Compound & Symmetry & Functional & Remark & Energy of formation [eV/atom] & experiment \\
\hline
Cu$_2$GeSe$_3$ & No. 9 & r2SCAN meta-GGA & - & -0.29 & formation enthalpy = -170 kJ/mol (at 298 K, by electromotive force measurements) \\
TiNbCN & No. 51 & AM05 & doubtful: it includes the strain energy of another functional's geometry & -1.09 & - \\
In$_2$Ga$_3$BSb$_6$ & No. 25 & r²SCAN+SOC & - & -0.03 & - \\
Mg$_2$La$_2$Ag$_2$Si$_3$Ge & No. 5 & DFT (PBEsol) & - & -0.53 & - \\
NaLi$_2$As (sodium lithium arsenide) & No. 225 & vdW-DF-cx & - & -0.63 & - \\
Ti2Sn & P63/mmc & DFT (PBEsol) & - & -0.41 & - \\
intermetallic Ta$_3$Nb$_3$Ir$_2$ & No. 25 & DFT (PBEsol) & - & -0.45 & - \\
Rb$_4$HI$_3$ & No. 65 & MACE-MPA-0 (machine-learned potential) & - & -1.24 & - \\
Rb$_2$ZnSnTe$_4$ (rubidium zinc tin telluride) & No. 121 & HSE06 hybrid DFT & - & -0.75 & - \\
intermetallic NiZn$_4$Cu$_2$ & No. 139 & r2SCAN meta-GGA & - & -0.10 & - \\
Li2HgSnSeTe3 & Cm & r2SCAN meta-GGA & - & -0.63 & - \\
Cu3Ge & Pm-3m & RPA@r²SCAN & - & 0.01 & - \\
Nb$_2$Ru$_2$CN$_3$ & No. 10 & r2SCAN meta-GGA & - & -0.30 & - \\
InPO$_4$ & No. 65 & DFT-LDA & doubtful: it includes the strain energy of another functional's geometry & -1.92 & - \\
intermetallic Hf$_6$CuAg$_5$ & No. 35 & HSE06 hybrid DFT & - & -0.10 & - \\
NbWMoS$_6$ (niobium tungsten molybdenum sulfide) & No. 8 & HSE06+D3(BJ) & - & -1.12 & - \\
Cd$_8$S$_7$Se & No. 156 & rev-vdW-DF2 & doubtful: it includes the strain energy of another functional's geometry & -0.67 & - \\
Sr$_2$AuP (strontium gold phosphide) & No. 160 & r2SCAN meta-GGA & - & -1.01 & - \\
intermetallic Pt$_3$Cu$_5$ & No. 166 & optB88-vdW & - & -0.13 & - \\
intermetallic HfMn$_2$Cu$_2$Zn & No. 44 & DFT (PBEsol) & - & -0.01 & - \\
intermetallic NbAg & No. 129 & PET-OMat-S (machine-learned potential) & - & 0.12 & - \\
Ir$_4$N (iridium nitride) & No. 221 & SevenNet-l3i5 (machine-learned potential) & - & 0.74 & - \\
Ba$_2$CaH$_6$ (barium calcium hydride) & No. 225 & DFT (PBEsol) & - & -0.39 & - \\
SnSiGe2 & C2/m & DFT-LDA & doubtful: it includes the strain energy of another functional's geometry & 0.06 & - \\
ScNbB2 & Amm2 & HSE06 hybrid DFT & doubtful: it includes the strain energy of another functional's geometry & -0.70 & - \\
laitakarite (Bi$_4$Se$_3$) & - & rVV10 & - & -0.27 & - \\
BeHgZnSe3 & Imm2 & r2SCAN meta-GGA & - & -0.63 & - \\
Mn2FePt9 & P-3m1 & r2SCAN meta-GGA & - & -0.45 & - \\
SnZn$_3$Se$_3$Te & No. 160 & r2SCAN meta-GGA & - & -0.57 & - \\
Ta2WMo2 & I4mm & DFT (PBEsol) & - & -0.17 & - \\
Hf$_4$SiC$_2$As & No. 187 & DFT (PBEsol) & - & -0.94 & - \\
Al$_4$SbAs$_3$ & No. 4 & DFT (PBEsol) & - & -0.23 & - \\